Computed values

According to r²SCAN0, parawollastonite (CaO3Si) has a computed band gap of 7.85 eV.
At the GW (G0W0 from HSE06) level, Mg2ZnO3 (magnesium zinc oxide) (space group Cmc21) shows a computed band gap of 5.78 eV.
According to DFT (r2SCAN), Ag2O5SiZn2 (space group P-1) has a computed band gap of 0.55 eV.
At the r²SCAN+rVV10 level, Ga3Bi5 intermetallic (space group Pmn21) shows a computed band gap of 0.00 eV.
At the DFT (r2SCAN) level, AlTa3N6 (space group Cmcm) shows a computed band gap of 1.57 eV.
At the hybrid DFT (HSE06) level, AsCaMnO5 (space group C2/c) shows a computed band gap of 3.16 eV.
At the DFT (r2SCAN) level, PdInF5 (palladium indium fluoride) (space group C2/c) shows a computed band gap of 1.75 eV.
At the hybrid DFT (HSE06) level, NaF3 (sodium fluoride) (space group R-3m) shows a computed band gap of 4.23 eV.
At the hybrid DFT (HSE06) level, TiMo6Se8 (titanium molybdenum selenide) (space group P-1) shows a computed band gap of 0.33 eV.
At the hybrid DFT (HSE06) level, La2NiSnO6 (lanthanum nickel tin oxide) (space group P21/c) shows a computed band gap of 4.81 eV.
At the r²SCAN+rVV10 level, Y2Cu3As4 (yttrium copper arsenide) (space group I4/mmm) shows a computed band gap of 0.00 eV.
According to hybrid DFT (HSE06), AgBr (silver bromide) (space group P63/mmc) has a computed band gap of 1.93 eV. When AgBr (Fm-3m) is measured, the band gap is 2.69 eV (an indirect gap, at 4.2 K, by optical absorption, on a pure crystal).
According to DFT (r2SCAN), ErFe4Si2 (erbium iron silicide) (space group Pnnm) (remark: 4f levels left out) has a computed band gap of 0.00 eV.
At the DFT (r2SCAN) level, ordered CuTiTa0.8Nb0.2O5 (space group C2/m) shows a computed band gap of 1.13 eV.
At the DFT (r2SCAN) level, L12 ZrIr3 (space group Pm-3m) shows a computed band gap of 0.00 eV.
At the DFT (r2SCAN) level, Ag3RhHfO5 (space group C2/m) shows a computed band gap of 1.36 eV.